Simulation summary

Within DFT-r2SCAN, Ca2Sn3O8 (space group C2/m) is found to have a calculated minimum vertical gap between the valence and conduction bands of 3.53 eV.

Ga<sub>2</sub>AuAgTe<sub>2</sub>Se<sub>2</sub> (space group C2, #5) was studied in DFT-HSE06, where its calculated minimum vertical gap between the valence and conduction bands equals 0.84 eV and its calculated energy gap including spin-orbit interaction equals 0.68 eV.

Within HSE06+D3, zinc-blende ZnSe (space group F-43m, #216) is found to have a calculated minimum vertical gap between the valence and conduction bands of 2.53 eV, a calculated energy gap including spin-orbit interaction of 2.38 eV, a mass density of 5.40 g/cc and a signed distance to the hull of all other phases (positive above) of -466 meV atom⁻¹. In experiments on it, the band gap is 2.67 eV (cubic, 300 K), the band gap is 2.7 eV (zincblende, 298 K) and the density is 5.27 g/cm³ (zincblende).

iron vanadium molybdenum oxide (FeVMoO<sub>7</sub>) (space group P-1, #2) was studied in r²SCANh, where its calculated minimum vertical gap between the valence and conduction bands equals 3.30 eV, its mass density equals 3.68 g/cc and its signed distance to the hull of all other phases (positive above) equals -1 meV atom⁻¹.

Within r²SCAN+U+rVV10, rubidium iron chloride (Rb<sub>3</sub>FeCl<sub>5</sub>) (space group I422, #97) is found to have a calculated minimum vertical gap between the valence and conduction bands of 2.97 eV.

lead(II) zirconate (space group Amm2, #38) was studied in DFT-HSE06, where its calculated minimum vertical gap between the valence and conduction bands equals 4.01 eV, its mass density equals 7.88 g/cc and its signed distance to the hull of all other phases (positive above) equals 49 meV atom⁻¹. Experiment gives PbZrO3 (Pbam) a density of 8.3 g/cm³.

MgAg<sub>2</sub>GeS<sub>4</sub> (space group I-4, #82) was studied in r²SCAN+rVV10, where its calculated minimum vertical gap between the valence and conduction bands equals 1.72 eV.

LaKGeSe<sub>4</sub> (space group P2<sub>1</sub>, #4) was studied in r²SCAN+rVV10, where its calculated minimum vertical gap between the valence and conduction bands equals 2.06 eV.

barium magnesium oxide (Ba<sub>2</sub>MgO<sub>3</sub>) (space group C2/c, #15) was studied in DFT-HSE06, where its calculated minimum vertical gap between the valence and conduction bands equals 5.08 eV and its calculated energy gap including spin-orbit interaction equals 5.06 eV.

Within DFT-HSE06, LaAgC<sub>2</sub>O<sub>6</sub> (space group Pmc2<sub>1</sub>, #26) is found to have a calculated minimum vertical gap between the valence and conduction bands of 4.29 eV and a calculated energy gap including spin-orbit interaction of 4.26 eV.

ordered Rb<sub>0.5</sub>K<sub>1.5</sub>TeO<sub>3</sub> (space group P3, #143) was studied in r²SCAN+rVV10, where its calculated minimum vertical gap between the valence and conduction bands equals 4.03 eV.

Within DFT-HSE06, copper magnesium gallium selenide (CuMg<sub>2</sub>GaSe<sub>4</sub>) (space group I-42m, #121) is found to have a calculated minimum vertical gap between the valence and conduction bands of 2.22 eV and a calculated energy gap including spin-orbit interaction of 2.15 eV.

Within DFT-HSE06, copper aluminium ditelluride (space group I-42d, #122) is found to have a calculated minimum vertical gap between the valence and conduction bands of 2.20 eV and a calculated energy gap including spin-orbit interaction of 1.99 eV. In the lab, CuAlTe2 (I-42d) shows a band gap of 2.06 eV and a band gap of 2.06 eV (approximate).

Within DFT-HSE06, RuRb<sub>2</sub>ONI<sub>5</sub> (space group Pnma, #62) is found to have a calculated minimum vertical gap between the valence and conduction bands of 2.26 eV.

ilmenite-type magnesium metagermanate (space group R-3, #148) was studied in DFT-HSE06, where its calculated minimum vertical gap between the valence and conduction bands equals 6.15 eV, its calculated energy gap including spin-orbit interaction equals 6.00 eV, its mass density equals 4.97 g/cc and its signed distance to the hull of all other phases (positive above) equals 14 meV atom⁻¹. When it is measured, the density is 4.97 g/cm³ (ilmenite). When MgGeO3 (Pbca) is measured, the optical gap is 5.68 eV (polycrystal, 295 K, diffuse reflectance).

Within DFT-HSE06, TlBiO3 (space group R-3) is found to have a calculated minimum vertical gap between the valence and conduction bands of 2.18 eV.

Within DFT-HSE06, silver cadmium gallium telluride (AgCdGaTe<sub>3</sub>) (space group C222<sub>1</sub>, #20) is found to have a calculated minimum vertical gap between the valence and conduction bands of 1.28 eV.

lanthanum gold oxide (LaAuO<sub>3</sub>) (space group C2/m, #12) was studied in DFT-HSE06, where its calculated minimum vertical gap between the valence and conduction bands equals 3.55 eV.

Within DFT-HSE06, tetragonal platinous sulfide is found to have a calculated minimum vertical gap between the valence and conduction bands of 1.76 eV. Experimentally, it has a band gap of 0.64 eV (thermal gap).

In<sub>20</sub>La<sub>12</sub>O<sub>47</sub>S (space group P1, #1) was studied in DFT-HSE06, where its calculated minimum vertical gap between the valence and conduction bands equals 3.22 eV, its calculated energy gap including spin-orbit interaction equals 3.21 eV, its mass density equals 6.55 g/cc and its signed distance to the hull of all other phases (positive above) equals 46 meV atom⁻¹.

tin tungsten oxide (Sn<sub>3</sub>WO<sub>6</sub>) (space group R-3, #148) was studied in DFT-HSE06, where its calculated minimum vertical gap between the valence and conduction bands equals 1.57 eV.

cubic barium zirconium oxide was studied in DFT-HSE06, where its calculated minimum vertical gap between the valence and conduction bands equals 4.99 eV, its calculated energy gap including spin-orbit interaction equals 4.69 eV, its mass density equals 6.23 g/cc and its signed distance to the hull of all other phases (positive above) equals -48 meV atom⁻¹. As measured, it has a smallest direct gap of 5.3 eV (cubic perovskite, Gamma-Gamma), a band gap of 5.3 eV (cubic perovskite) and a density of 6.26 g/cm³ (pycnometry).

Within DFT-HSE06, lithium zinc antimonide (space group F-43m, #216) is found to have a calculated minimum vertical gap between the valence and conduction bands of 1.57 eV and a calculated energy gap including spin-orbit interaction of 1.16 eV.

Within DFT-HSE06, InPS<sub>4</sub> (space group I-4, #82) is found to have a calculated minimum vertical gap between the valence and conduction bands of 3.63 eV and a calculated energy gap including spin-orbit interaction of 3.51 eV. Measurements on it find a band gap of 3.44 eV.

ordered Mg<sub>0.6</sub>Zn<sub>0.4</sub>Te (space group I-4m2, #119) was studied in DFT-HSE06, where its calculated minimum vertical gap between the valence and conduction bands equals 2.73 eV.

Within DFT-HSE06, Rb2CeO3 (space group C2/m) is found to have a calculated minimum vertical gap between the valence and conduction bands of 4.03 eV and a calculated energy gap including spin-orbit interaction of 3.89 eV.

Within DFT-HSE06, Bi<sub>3</sub>SbSe<sub>3</sub> (space group P2<sub>1</sub>/m, #11) is found to have a calculated minimum vertical gap between the valence and conduction bands of 0.76 eV and a calculated energy gap including spin-orbit interaction of 0.00 eV.

yttrium molybdenum oxide (Y<sub>6</sub>MoO<sub>12</sub>) (space group R-3, #148) was studied in DFT-HSE06, where its calculated minimum vertical gap between the valence and conduction bands equals 3.91 eV, its calculated energy gap including spin-orbit interaction equals 3.83 eV, its mass density equals 5.36 g/cc and its signed distance to the hull of all other phases (positive above) equals 5 meV atom⁻¹.

Within DFT-HSE06, sodium lithium sulfide (NaLiS) (space group P4/nmm, #129) is found to have a calculated minimum vertical gap between the valence and conduction bands of 4.28 eV.

Within DFT-HSE06, MgHg4Te5 (space group I-4) is found to have a calculated minimum vertical gap between the valence and conduction bands of 0.57 eV.

Within DFT-HSE06, ordered AgGaSe<sub>1.5</sub>S<sub>0.5</sub> (space group C2, #5) is found to have a calculated minimum vertical gap between the valence and conduction bands of 1.59 eV, a calculated energy gap including spin-orbit interaction of 1.55 eV, a mass density of 5.35 g/cc and a signed distance to the hull of all other phases (positive above) of 3 meV atom⁻¹.

YPtSb (space group F-43m) was studied in DFT-HSE06, where its calculated minimum vertical gap between the valence and conduction bands equals 0.88 eV and its calculated energy gap including spin-orbit interaction equals 0.65 eV. As measured, it has a band gap of 0.16 eV (high-temperature resistivity).